First-principles data

| Compound | Space group | Theory | Unit cell dimension a [angstrom] | Unit-cell parameter b [angstrom] | Unit-cell parameter c [angstrom] | Crystal density [g/cm3] | ⟨d_NN⟩ [angstrom] | min. Cl–1NN distance [angstrom] | measured |
|---|---|---|---|---|---|---|---|---|---|
| α-BeCl2 | Ibam | r²SCAN+D3(BJ) | 5.178 | 9.737 | 5.203 | 2.023 | 2.025 | 2.025 | a = 5.285, b = 9.807, c = 5.227 Å (diffraction, on the paper's own axes), density = 1.899 g/cm³ (orthorhombic, 298 K) |